Simulation summary

crystal; symmetry; system; theory; remark; result; experiment
GeSiSb2O; Cc; -1% uniaxial deformation along [001]; PBEsol; -; "energy relative to the unstrained cell 0.112 meV/atom; uniaxial stress, positive in tension -0.340 GPa"; -
Hf2ZrC3; Cmmm; -; PBEsol; doubtful: it includes the strain energy of another functional's geometry; energy relative to the I4/mmm order 0.021 meV/atom; -
ordered BaZr0.5Ti0.5O3; Pmm2; +0.75% uniaxial deformation along [001]; r²SCAN; -; "lattice constant a 4.111 Å; lattice constant b 8.127 Å; lattice constant c 4.207 Å; density 6.022 g/cm³; mean distance to the nearest neighbour 2.146 Å; shortest distance from Ba to its first shell of neighbours 2.826 Å"; -
Fe5Co4Ni; P4/mmm; -; r²SCAN; -; net magnetic moment 2.33 μB per atom; Fe5Co4Ni (alloy, Im-3m): saturation moment per atom = 2.126 μB (300 K, VSM saturation at room temperature)
Ag2CuIn; P3m1; at 5 GPa; PBE+SOC; doubtful; mean Fermi velocity 8.802 10⁵ m/s; -
B6Sb; R-3m; -; PBE+D3; -; volume 10.5 Å³ per atom; -
TiHf2NbSe8; Cmm2; -; rSCAN; -; density of states within about 0.4 eV of the Fermi level 0.463 states/eV per atom; -
RuNiGeSi; P21; +1% uniaxial deformation along [010]; PBE; -; volume 13.2 Å³ per atom; -
NbMoO4; Pmn21; -; r2SCAN+rVV10; -; density of states within about 0.4 eV of the Fermi level 0.404 states/eV per atom; -
zinc silicon nitride; R3m; -; PBE+D3(BJ); -; bulk modulus 180 GPa; -
BiInGa2O6; R3; -; MACE-MPA-0+D3(BJ) (machine-learned potential); -; volume 11.7 Å³ per atom; -
ordered Sc0.25Ga0.25Al0.5N; P4/mmm; -; r²SCAN; -; "lattice constant a 3.011 Å; lattice constant c 8.358 Å; density 4.924 g/cm³; mean distance to the nearest neighbour 2.039 Å"; -
NbReS2Se2; P-6m2; at 6 GPa; PBE+D3(BJ); doubtful: the cells may be in different spin or electronic states, so their differences needn't come from the stated change; density of states at the Fermi level 0.583 states/eV per atom; -
simple cubic Bi; Pm-3m; -; MS2; -; "density of states within about 0.2 eV of the Fermi level 0.557 states/eV per atom; mean Fermi velocity 16.73 10⁵ m/s"; -
YAl3N4; Cmmm; -; RPBE; doubtful: it includes the strain energy of another functional's geometry; formation energy -0.91 eV per atom; -
ScY2Al2N5; R3m; same cell size and shape as ScIn2Al2N5; PBE; -; computed smallest direct gap 2.521 eV; -
GaAlO3; R3; +1% biaxial strain in the (0001) plane; PBEsol; -; "lattice constant a 4.962 Å; lattice constant c 13.75 Å; density 4.918 g/cm³; mean distance to the nearest neighbour 1.892 Å; shortest distance from Al to its first shell of neighbours 1.863 Å; longest distance from Al to its first shell of neighbours 2.019 Å"; -
ordered Ge2.5Sn0.5N4; Pm; (100) in-plane biaxial strain of +0.5%; PBE; -; mean electron effective mass 0.19 electron masses; -
simple cubic antimony; -; -; WC; -; "density of states within about 0.2 eV of the Fermi level 0.477 states/eV per atom; mean Fermi velocity 15.97 10⁵ m/s"; -
Bi2Te2Se; -; 2D form, in-plane strain: +1.5%, biaxial; LDA; -; "hole mass (harmonic mean over directions) 0.559 m_e; energy relative to the unstrained cell 2.933 meV/atom; mean in-plane stress, positive in tension 1.148 N/m"; -
SnWO5; Pmn21; at 9 GPa; r²SCAN; -; "longest distance from Sn to its first shell of neighbours 2.027 Å; change in volume -4.444 %"; -
Al3NPAs; Cm; -; MACE-MPA-0 (machine-learned potential); -; formation energy -0.61 eV per atom; -
ordered Sn0.25Si0.75; P-4m2; -; GFN1-xTB (tight binding); -; volume 24.1 Å³ per atom; -
sphalerite-type cadmium telluride; -; (110) in-plane biaxial strain of -0.5%; Stillinger-Weber (force field); -; "energy relative to the unstrained cell 0.298 meV/atom; mean in-plane stress, positive in tension -0.278 GPa"; -
wurtzite lithium fluoride; -; (11-20) in-plane biaxial strain of -1%; PBEsol; -; static dielectric constant 4.3; unstrained LiF (Fm-3m): static permittivity = 9 (298 K)
TiNbGe2Si2; F222; +2% uniaxial deformation along [010]; revPBE; -; density of states within about 0.2 eV of the Fermi level 0.290 states/eV per atom; -
ordered CuIn0.5Ga0.5O2; P-3m1; (0001) in-plane biaxial strain of +2.4%, no out-of-plane cell relaxation; PBE; -; "mean distance to the nearest neighbour 1.940 Å; shortest distance from Ga to its first shell of neighbours 2.111 Å; longest distance from Ga to its first shell of neighbours 2.111 Å"; -
MgSiNSb; P3m1; +1% uniaxial deformation along [0001]; RPBE; -; "energy relative to the unstrained cell 0.527 meV/atom; uniaxial stress, positive in tension 0.832 GPa"; -
LaAlTa2O8; C2; -1% biaxial strain in the (100) plane; r²SCAN; -; mean electron effective mass 0.89 electron masses; -
Si11C; Pm; (001) in-plane biaxial strain of +1%; PBE; -; volume 18.8 Å³ per atom; -
lithium nickel vanadate; Cmcm; -; PBE; -; largest spin moment on one atom 1.545 μB; -
MnCoB2; Pmn21; +1.2% uniaxial deformation along [001]; PBE; -; volume 8.1 Å³ per atom; -